DFT results

According to r2SCAN, Zn3Ta2O8 (space group C2/c) has a ΔEf of -2.44 eV per atom. According to r2SCAN, a substitutional rhenium impurity at the bismuth site (Re_{Bi}) (6-fold site) in bismuth dioxide (space group P-1) (substitution level 1/12) has a computed widest band gap in the vicinity of the Fermi level of 0.589 eV and a computed energy gap between occupied and unoccupied states of 0.508 eV. Measurements on undoped BiO2 (C2/c) find an optical gap of 2.0 eV (at an unstated temperature).